Simulation summary

orthorhombic CoZrH3 (Cmcm), spin polarisation off
functional: vdW-DF-C09
average volume per atom: 8 Å3/atom

4H-SiC (P63mc)
functional: EDIP (force field)
average volume per atom: 10 Å3/atom
experimental value: SiC (24-layer polytype, R3m): volume = 10.37 Å³/atom (diffraction)

tetragonal CuCo2 (I4/mcm), at 3 gigapascals
functional: DFT-PBE
average volume per atom: 12 Å3/atom

tetragonal GaAl3Te4 (I422), at 3 gigapascals
functional: revPBE
average volume per atom: 26 Å3/atom

trigonal MoTiSe4 (P-3m1)
functional: GFN1-xTB (tight binding)
remark: doubtful: it relaxed to a cell whose proportions differ from the given one's by over 8%
average volume per atom: 20 Å3/atom

cubic ZrHfSr2O6 (Fm-3m)
functional: DFT (r2SCAN)
average volume per atom: 14 Å3/atom

La2Ag4PbGa (R-3m)
functional: DFT (LDA)
average volume per atom: 22 Å3/atom

hexagonal Ta6BSi2 (P-62m)
functional: DFT (r2SCAN)
average volume per atom: 15 Å3/atom

vacancy-ordered double perovskite Cs2TeCl6, [110] axis strained uniaxially by -1.5%
functional: PET-MAD-S 1.6 (machine-learned potential)
average volume per atom: 32 Å3/atom
experimental value: unstrained Cs2TeCl6 (Fm-3m): volume = 31.65 Å³/atom (diffraction)

trigonal CuAl2 (P-3m1), biaxial ε∥ = +4.5%, (11-20) plane
functional: DFT-PBEsol
average volume per atom: 15 Å3/atom
experimental value: unstrained CuAl2 (I4/mcm): volume = 14.96 Å³/atom (diffraction)

rhombohedral ZnCdTe2 (R3m), biaxial ε∥ = -0.75%, (0001) plane
functional: bond-order (force field)
average volume per atom: 30 Å3/atom

orthorhombic Sn2Si3CGe4 (Imm2), biaxial ε∥ = +2%, (001) plane
functional: vdW-DF
average volume per atom: 24 Å3/atom

trigonal Bi2LaLi3 (P-3m1), biaxial ε∥ = +2%, (0001) plane
functional: PBE+D3(BJ)
average volume per atom: 24 Å3/atom
experimental value: unstrained Bi2LaLi3 (P-3m1): volume = 24.06 Å³/atom (200 K, diffraction)

triclinic HgMgAg2As2S6 (P1), [100] axis strained uniaxially by -1.5%
functional: DFT-PBEsol
average volume per atom: 21 Å3/atom

cubic TiHfSrPbO6 (F-43m)
functional: MACE-MPA-0 (machine-learned potential)
average volume per atom: 13 Å3/atom

orthorhombic Al3PAs2 (Imm2)
functional: GFN1-xTB (tight binding)
average volume per atom: 22 Å3/atom

cubic BiLiPd2 (Fm-3m)
functional: DFT-PBEsol
average volume per atom: 17 Å3/atom

rock-salt GeS (Fm-3m)
functional: PET-OMat-S (machine-learned potential)
average volume per atom: 20 Å3/atom
experimental value: GeS (Pnma): volume = 20.54 Å³/atom (diffraction)

tetragonal Bi2TaSbO10 (P4mm), at 1.5 gigapascals
functional: PET-OMat-S (machine-learned potential)
average volume per atom: 21 Å3/atom

2H delafossite GaCuO2, biaxial ε∥ = -1.5%, (0001) plane
functional: WC
average volume per atom: 11 Å3/atom
experimental value: unstrained GaCuO2 (R-3m): volume = 11.32 Å³/atom (diffraction)

monoclinic NaH4BO4 (P21/c)
functional: PBE+D3(BJ)
average volume per atom: 9 Å3/atom
experimental value: volume = 8.88 Å³/atom (diffraction)

CaCuO2 (P4/mmm)
functional: PBEsol+D3(BJ)
average volume per atom: 11 Å3/atom

orthorhombic InAuSTe (I212121)
functional: DFT-PBEsol
average volume per atom: 28 Å3/atom

orthorhombic GaInAsSb (Pmm2), [100] axis strained uniaxially by +1.2%
functional: DFT-PBE
average volume per atom: 30 Å3/atom

CsCl-type CsBr (Pm-3m), at 3 GPa
functional: SCAN
average volume per atom: 35 Å3/atom

rock-salt HfC (Fm-3m)
functional: PET-MAD-S 1.6 (machine-learned potential)
average volume per atom: 12 Å3/atom

ScSbSeTe2 (R3m)
functional: DFT (LDA)
average volume per atom: 27 Å3/atom

trigonal InCuO2 (P3m1), at 4 gigapascals
functional: DFT-PBE
average volume per atom: 14 Å3/atom
experimental value: InCuO2 (R-3m) at ambient pressure: volume = 13.60 Å³/atom (diffraction)

half-Heusler MgCuSb (F-43m)
functional: PW91
average volume per atom: 20 Å3/atom
experimental value: volume = 19.55 Å³/atom (diffraction)

Ta2Nb2MoC5 (R-3m)
functional: MACE-MPA-0 (machine-learned potential)
average volume per atom: 11 Å3/atom

cubic TiZr (Pm-3m), at 5 gigapascals
functional: EAM (force field)
average volume per atom: 19 Å3/atom

orthorhombic SnCoCu2S4 (Fmm2)
functional: PET-OMat-S (machine-learned potential)
average volume per atom: 20 Å3/atom
experimental value: SnCoCu2S4 (I-42m): volume = 19.63 Å³/atom (diffraction)